Calculated properties

| crystal | space group | system | theory | remark | result | lab value |
|---|---|---|---|---|---|---|
| trigonal NiAs2O6 | P-31m, trigonal | +2% biaxial strain in the (0001) plane, other dimensions held | LDA+U | - | largest local spin magnetic moment μ_spin 1.816 Bohr magnetons | unstrained NiAs2O6 (P-31m): ordered moment = 2.11 μB (for Ni) |
| cubic CsCl | Fm-3m, cubic | on the lattice of RbCl | DFT-r2SCAN | - | average distance from each atom to its closest neighbor 3.307 Å; average Cs-site bond length (6 nearest neighbors) 3.307 Å | - |
| Ga2YBN4 | Pm | - | vdW-DF | - | CBM effective mass 0.23 mₑ | - |
| orthorhombic CuGaSTe | I212121, orthorhombic | -1.6% biaxial strain in the (010) plane | PET-OMAD-S (machine-learned potential) | - | volume per atom 22.0 Å³ per atom | - |
| orthorhombic Sc3RuC4 | Immm, orthorhombic | - | DFT-PBEsol | - | volume per atom 11.2 Å³ per atom | volume = 11.51 Å³/atom (293 K, diffraction) |
| tetragonal Ni6CdAlC2 | P4/mmm, tetragonal | - | DFT-PBE | - | crystallographic density Dx 7.703 g/cm³; average distance from each atom to its closest neighbor 2.054 Å; length of lattice vector a 3.812 Å; unit-cell parameter c 7.647 Å; average Cd-site bond length (12 nearest neighbors) 2.783 Å | - |
| trigonal Si2GeSn | P3m1, trigonal | - | DFT-PBEsol | - | length of lattice vector a 4.044 Å; unit-cell parameter c 6.745 Å; crystallographic density Dx 4.302 g/cm³; average distance from each atom to its closest neighbor 2.450 Å; shortest Si–neighbor distance in the first coordination shell 2.401 Å; longest center-to-vertex distance in the Si coordination polyhedron 2.598 Å | - |
| orthorhombic PrFe2Se4 | Cccm, orthorhombic | - | DFT-PBE | - | length of lattice vector a 5.972 Å; length of lattice vector b 10.56 Å; unit-cell parameter c 10.59 Å | - |
| Ba2NbPbO6 | P4/mmm | - | MACE-MPA-0 (machine-learned potential) | - | lowest zone-centre optic mode frequency (negative when imaginary) -237.7 cm-1 | - |
| Ag3Pb3AuSb | Pmm2 | - | PET-OMAD-S (machine-learned potential) | without LO-TO splitting | maximum zone-center phonon frequency (no LO-TO splitting) 128 cm-1 | - |
| rhombohedral SiSn | R-3m, rhombohedral | - | DFT-r2SCAN | - | density of electronic states g(E) within roughly 0.2 eV on either side of the Fermi level 0.199 states/eV per atom | - |
| monoclinic Ge2OF5 | C2/m, monoclinic | - | DFT-PBEsol | - | CBM effective mass 0.57 mₑ | - |
| tetragonal SnSe2 | I-42d, tetragonal | - | HSE06@PBE | - | computed smallest valence-to-conduction band gap at the same k-point 2.077 eV | SnSe2 (P-3m1): smallest direct gap = 1.62 eV (optical measurement) |
| monoclinic WMoS2Se2 | Cm, monoclinic | +2.4% shear strain between [010] and [001] | PBE+D3(BJ) | - | strain energy per atom 2.835 meV atom⁻¹; σ_shear 2.053 GPa | - |
| CuAu-type InGaP2 | - | - | PET-OMAD-S+D3(BJ) (machine-learned potential) | - | elastic stiffness c44 45.58 GPa; VRH Poisson's ratio 0.305; empirical Vickers hardness estimate 5.188 GPa; vL (polycrystal) 5.139 km/s; speed of sound (shear waves, polycrystal) 2.720 km/s; elastic Debye temperature θD 322.9 K | - |
| ferroelectric LiTaO3 | - | +1.5% uniaxial strain along [11-20], other dimensions held | DFT-r2SCAN | - | CBM effective mass 0.97 mₑ | - |
| trigonal NiSnS2 | P-3m1, trigonal | - | DFT-PBEsol | - | density of electronic states g(E) within roughly 0.2 eV on either side of the Fermi level 0.639 states/eV per atom; mean carrier speed at the Fermi energy 5.081 10⁵ m/s | - |
| rhombohedral FeBiO3 | R3c, rhombohedral | - | MACE-MPA-0 (machine-learned potential) | not the ground state | volume per atom 13.1 Å³ per atom | volume = 12.46 Å³/atom (298 K, diffraction) |
| ZrPtSe2Te2 | - | 2D slab, +3% biaxial strain in its plane | HSE06@PBE | doubtful | E_vac − E_VBM 5.32 eV | - |
| wurtzite MgSe | P63mc | - | DFT-r2SCAN | - | elastic stiffness c33 77.85 GPa; elastic stiffness c44 16.19 GPa; temperature of fusion (T_fus) 1681 K; VRH Poisson's ratio 0.344; vL (polycrystal) 4.751 km/s; speed of sound (shear waves, polycrystal) 2.318 km/s | MgSe (rock salt, Fm-3m): melting point = 1560 K |
| monoclinic In2GaYN4 | Pm, monoclinic | - | optB88-vdW | - | hole effective mass (harmonic mean over directions) 2.101 mₑ | - |
| Ge6O | P-31c | - | DFT-PBEsol | - | volume per atom 16.6 Å³ per atom | - |
| hexagonal RhCo | P-6m2, hexagonal | -1.2% biaxial strain in the (10-10) plane | DFT-PBEsol | without LO-TO splitting | maximum zone-center phonon frequency (no LO-TO splitting) 298 cm-1 | - |
| hexagonal NaLiSe2 | P-6m2, hexagonal | - | DFT (LDA) | - | volume per atom 20.9 Å³ per atom | - |
| baddeleyite-type TiO2 | - | - | HSEsol | - | computed E_gap 3.65 eV | TiO2 (TiO2(B)): band gap = 3.0 eV (n-type) |
| PtMn | P4/mmm | - | DFT-PBEsol | not the ground state; without LO-TO splitting | maximum zone-center phonon frequency (no LO-TO splitting) 230 cm-1 | - |
| trigonal In2AlGaN4 | P3m1, trigonal | -0.8% uniaxial strain along [11-20] | DFT-PBEsol | - | average lateral strain 0.216 % | - |
| trigonal ZnSiN2 | P3m1, trigonal | +3.6% biaxial strain in the (0001) plane | DFT-PBEsol | - | lowest zone-centre optic mode frequency (negative when imaginary) 166.5 cm-1 | - |
| t-Se | - | -2.4% biaxial strain in the (10-10) plane | PBE+D3(BJ) | doubtful | static dielectric constant ε0 25.2 | unstrained Se (hexagonal (grey, metallic), P3121): static permittivity = 8.5 (at 3.3 cm wavelength) |
| trigonal ZrNb2MoN4 | P-3m1, trigonal | - | DFT (LDA) | - | density of electronic states g(E) within roughly 0.2 eV on either side of the Fermi level 0.378 states/eV per atom | - |
| trigonal ZrSnSSe3 | P3m1, trigonal | -1.2% biaxial strain in the (0001) plane | rev-vdW-DF2 | doubtful: the gap is so narrow that the bands may be inverted | hole effective mass (harmonic mean over directions) 0.489 mₑ | - |
| trigonal WSSe | P3m1, trigonal | +0.8% biaxial strain in the (0001) plane | rev-vdW-DF2 | - | computed smallest valence-to-conduction band gap at the same k-point 1.068 eV | WSSe (alloy, P63/mmc): optical gap = 1.77 eV (1 layer, micro-photoluminescence peak) |